Simulation summary

| Crystal | Space group | Case | lab value | Method | Result |
|---|---|---|---|---|---|
| C6H16O4P2 | P-1 | - | a = 5.109, b = 6.242, c = 8.88 Å (single crystal, 294.2 K, single-crystal X-ray diffraction, on the paper's own axes) | rVV10 | cell length a 4.891 angstrom; lattice parameter b 6.289 angstrom; c 8.833 angstrom; crystallographic density Dx 1.451 g/cm3; average distance from each atom to its closest neighbor 1.127 angstrom |
| C7H4Br2Se | P21/m | - | - | r2SCAN+D3(BJ) | cell length a 4.027 angstrom; lattice parameter b 13.78 angstrom; c 7.242 angstrom; crystallographic density Dx 2.716 g/cm3; average distance from each atom to its closest neighbor 1.321 angstrom; β (conventional cell) 95.74 ° |
| ZrNb3Si2 | Fmm2 | under biaxial strain of +1% in the (010) plane | - | r2SCAN | cell length a 5.206 angstrom; lattice parameter b 8.907 angstrom; c 8.881 angstrom; crystallographic density Dx 6.873 g/cm3; average distance from each atom to its closest neighbor 2.660 angstrom; shortest bond length from Nb to its first coordination sphere 2.675 angstrom |
| TiNbSe | P4/nmm | - | - | r2SCAN+D3(BJ) | cell length a 3.349 angstrom; c 9.750 angstrom; crystallographic density Dx 6.676 g/cm3; average distance from each atom to its closest neighbor 2.644 angstrom |
| MgHfTiO5 | Cmc21 | +0.8% biaxial strain in the (001) plane | - | r2SCAN | cell length a 3.893 angstrom; lattice parameter b 10.08 angstrom; c 10.09 angstrom; crystallographic density Dx 5.552 g/cm3; average distance from each atom to its closest neighbor 1.950 angstrom; shortest bond length from Hf to its first coordination sphere 1.980 angstrom |
| Bi2WO6 | Aea2 | +2% biaxial strain in the (100) plane | Bi2WO6 (Aea2): a = 5.461 Å (nanostructure, powder XRD, on the paper's own axes); unstrained Bi2WO6 (Pca21): density = 9.5 g/cm³ | HSE06 | cell length a 5.447 angstrom; lattice parameter b 17.02 angstrom; c 5.655 angstrom; crystallographic density Dx 8.839 g/cm3; average distance from each atom to its closest neighbor 1.955 angstrom; shortest bond length from O to its first coordination sphere 1.776 angstrom |
| Hf2VS2Se4 | P-3m1 | +0.8% uniaxial strain along [0001] | - | r2SCAN+D3(BJ) | cell length a 3.614 angstrom; c 18.16 angstrom; crystallographic density Dx 6.372 g/cm3; average distance from each atom to its closest neighbor 2.558 angstrom; shortest bond length from S to its first coordination sphere 2.525 angstrom; first-shell S bond distance (max.) 2.525 angstrom |
| In2AlSb3 | I4/mmm | -1.5% [110] uniaxial strain | - | r2SCAN | cell length a 4.201 angstrom; c 17.98 angstrom; crystallographic density Dx 6.510 g/cm3; average distance from each atom to its closest neighbor 2.901 angstrom; shortest bond length from In to its first coordination sphere 2.948 angstrom; first-shell In bond distance (max.) 3.088 angstrom |